DFT results

According to HSE12s, ordered GeSe0.25Te0.75 (#6) (+0.8% uniaxial strain along [100]) has a computed direct gap E_g,dir of 0.630 eV.
According to LAK, chalcopyrite MgN2Si (+1.2% biaxial strain in the (001) plane) has a computed direct gap E_g,dir of 4.698 eV. Experimentally, MgN2Si (Pna21) has a smallest direct gap of 6.35 eV (film, optical transmittance).
According to LDA, F6Na8S (#148) (on the lattice of Ag8SF6) has a computed direct gap E_g,dir of 2.635 eV.
At the r2SCAN+D3(BJ) level, CH3N3O2Se (#2) (at 8 GPa) shows a computed direct gap E_g,dir of 3.882 eV.
According to HSE, YScN2 (C2/m) (-4.5% uniaxial strain along [010]) has a computed direct gap E_g,dir of 1.373 eV.
According to LMBJ, O3SnZr (#38) (+1% biaxial strain in the (010) plane, other dimensions held) has a computed direct gap E_g,dir of 3.433 eV.
At the GW (G0W0 from HSE06) level, Ag2BaNb2O7 (#139) shows a computed direct gap E_g,dir of 2.996 eV.
At the HSE06@PBE level, ZnHgS2 (P3m1) (at 2 GPa) shows a computed direct gap E_g,dir of 1.451 eV.